DFT results

zirconium trichloride in P6_3/mcm by PET-OMat (a learned potential that was trained on PBE), at its own relaxed structure and not DFT's => formation energy -1.75 eV/atom [observed: ZrCl3 (phase not stated): formation enthalpy -179 kcal/mol, or -1.94 eV/atom (single crystal, 298.15 K)]
tetragonal thallium indium ditelluride in I4/mcm by r2SCAN+D4 => formation energy -0.49 eV/atom
Hf3Si2 in P4/mbm by LDA => formation energy -0.87 eV/atom
samarium scandate in Pnma by PBE0 => formation energy -3.69 eV/atom
C14 LaOs2 by r2SCAN => formation energy -0.07 eV/atom
cubic GaMo4S8 by BLYP => formation energy -0.77 eV/atom
antimony arsenide in R3m by HSE06+D3 => formation energy -0.01 eV/atom
ruthenium(IV) oxide in Pa-3 by vdW-DF2 => formation energy -1.28 eV/atom [observed: RuO2 (P42/mnm): formation enthalpy -1.054 eV/atom (298 K, Kubaschewski thermochemical tables)]
greenockite (cadmium sulphide) by r2SCAN0 => formation energy -0.89 eV/atom [observed: formation enthalpy -162 kJ/mol (α (hexagonal), 298 K)]
Tl3CuNb2Se12 in P2_1/c by vdW-DF-cx => formation energy -0.44 eV/atom
Na2Ti2Sb2O in I4/mmm by vdW-DF3-opt2 => formation energy -1.15 eV/atom
CaC2 in I4/mmm by SCAN => formation energy -0.11 eV/atom [observed: formation enthalpy -62.7 kJ/mol (298 K)]
chalcopyrite AgInSe2 in I-42d by r2SCAN0 => formation energy -0.65 eV/atom [observed: formation enthalpy -241.8 kJ/mol]
δ-dinickel silicide by HSE06 => formation energy -0.57 eV/atom [observed: formation enthalpy -132 kJ/mol (anti-PbCl2 type, low-temperature form, 298 K)]
tantalum nickel sulfide in Cmcm by r2SCAN+rVV10 => formation energy -1.06 eV/atom
Heusler Co2MnSi in Fm-3m by PBE => formation energy -0.43 eV/atom [observed: formation enthalpy -169 kJ/mol (at 298 K, by direct synthesis calorimetry)]
Mn5Si3O12 in Ia-3d by MS2 => formation energy -2.18 eV/atom
zircon-type yttrium phosphate by revTPSS => formation energy -3.07 eV/atom
orthorhombic barium orthosilicate by PET-MAD (a learned potential that was trained on r2SCAN), at its own relaxed structure and not DFT's => formation energy -3.27 eV/atom [observed: formation enthalpy -544.8 kcal/mol]
CsAg5Te3 in P4_2/mnm by PBEsol => formation energy -0.27 eV/atom
LaV2Al20 in Fd-3m by HSEsol => formation energy -0.25 eV/atom
rubidium carbonate in P2_1/c by PBE+D3 => formation energy -1.82 eV/atom [observed: formation enthalpy -270.2 kcal/mol]
rock-salt silver chloride in Fm-3m by PET-OMat (a learned potential that was trained on PBE), at its own relaxed structure and not DFT's => formation energy -0.43 eV/atom [observed: formation enthalpy -127.1 kJ/mol (298 K)]
Sr2Si5N8 in Pmn21 by vdW-DF3-opt2 => formation energy -1.35 eV/atom
LiCrGe2O6 in P2_1/c by B3LYP => formation energy -2.04 eV/atom
BeSO4 in I-4 by RPBE => formation energy -1.66 eV/atom [observed: formation enthalpy -1205.2 kJ/mol, or -2.0818 eV/atom (298 K)]
ammonium chloride phase III by PBE+D3 => formation energy -0.68 eV/atom [observed: NH4Cl (solid, Pm-3m): formation enthalpy -315.4 kJ/mol, or -0.5448 eV/atom (298 K)]
Rh2TiSn in I4/mmm by r2SCAN => formation energy -0.78 eV/atom
NaB15 in Imma by rVV10 => formation energy -0.07 eV/atom
C40 tantalum disilicide in P6_422 by AM05 => formation energy -0.63 eV/atom [observed: formation enthalpy -119.3 kJ/mol (298 K)]
fluorite-type SrCl2 in Fm-3m by revTPSS => formation energy -2.59 eV/atom [observed: formation enthalpy -828.4 kJ/mol (298 K)]
Ba3P3O10Cl in Pca2_1 by PBEsol => formation energy -2.78 eV/atom